Computed values

GGA-PBEsol gives Ru<sub>2</sub>Co<sub>3</sub>Si<sub>10</sub> [R-3m] a volume of 13.4 Å³ per atom.
PW91 predicts that TiCoCuAl [P4mm] (ε<sub>biax</sub> = +1.6% in the (001) plane) has a density of states within about 0.2 eV of the Fermi level of 0.752 states/eV per atom and a mean Fermi velocity of 2.863 10⁵ m/s.
r²SCAN predicts that Cr<sub>2</sub>WHfN<sub>4</sub> [P3m1] (ε<sub>biax</sub> = -3% in the (0001) plane) (remark: doubtful) has a calculated band gap of 0.00 eV.
MACE-MPA-0 (machine-learned potential) predicts that MoN [P6<sub>3</sub>/mmc] (ε<sub>biax</sub> = +1% in the (0001) plane) has a lowest optical phonon at the zone centre (negative if imaginary) of 101.5 cm⁻¹.
revPBE+D3 gives ordered Ge<sub>0.5</sub>Si<sub>0.5</sub>O<sub>2</sub> [C222<sub>1</sub>] ((001) biaxial strain, ε<sub>∥</sub> = +3%, ε<sub>⊥</sub> = 0) an energy relative to the unstrained cell of 5.812 meV/atom and a mean in-plane stress, positive in tension of 2.209 GPa.
GGA-PBE predicts that ordered Sc<sub>0.75</sub>In<sub>0.25</sub>N [C2/m] ((001) biaxial strain, ε<sub>∥</sub> = -3%, ε<sub>⊥</sub> = 0) has a mean distance to the nearest neighbour of 2.201 Å, a shortest distance from N to its first shell of neighbours of 2.178 Å and a longest distance from N to its first shell of neighbours of 2.339 Å.
MACE-MPA-0+D3(BJ) (machine-learned potential) gives ordered Mo<sub>0.75</sub>W<sub>0.25</sub>S<sub>2</sub> [Imm2] a formation energy of -0.98 eV per atom.
SCAN gives Hf2ZrTiO8 [Pmm2] a calculated smallest direct gap of 2.727 eV.
DFT-LDA gives Au [Im-3m] (remark: doubtful) a volume of 16.9 Å³ per atom. As measured, Au (Fm-3m) has a volume of 16.96 Å³/atom (diffraction).
PET-OMat-S (machine-learned potential) predicts that ordered Si<sub>0.5</sub>Ge<sub>0.5</sub> [P6<sub>3</sub>/mmc] has an elastic Debye temperature of 226.6 K.
r²SCAN predicts that ordered Mg<sub>0.75</sub>Zn<sub>0.25</sub>O [Pm-3m] has an energy relative to the P3m1 structure of -78.33 meV/atom.
PET-OMAD-S (machine-learned potential) predicts that KLiTe [P4/nmm] (ε<sub>biax</sub> = +1.5% in the (001) plane) has a volume of 29.5 Å³ per atom. Measurements on unstrained KLiTe (P4/nmm) find a volume of 30.12 Å³/atom (diffraction).
PET-OMat-S (machine-learned potential) predicts that HfTi3Si4 [Pm] (-4.5% uniaxial strain along [100], other dimensions held) has an energy relative to the unstrained cell of 32.98 meV/atom and a uniaxial stress, positive in tension of -15.77 GPa.
GGA-PBEsol predicts that ordered In<sub>2</sub>S<sub>2.5</sub>Se<sub>0.5</sub> [C2] has a hole mass (harmonic mean over directions) of 0.654 m_e.
vdW-DF gives LiPdIn<sub>2</sub> [Fm-3m] a density of states within about 0.2 eV of the Fermi level of 0.308 states/eV per atom, a mean Fermi velocity of 10.79 10⁵ m/s, a shear modulus (Hill average) of 17.99 GPa, a Young's modulus (Hill average) of 48.41 GPa, an elastic constant C11 of 61.28 GPa and an elastic constant C12 of 47.67 GPa.
r²SCAN predicts that zinc-blende AlP [F-43m] (-1.6% biaxial strain in the (001) plane) has a volume of 20.1 Å³ per atom.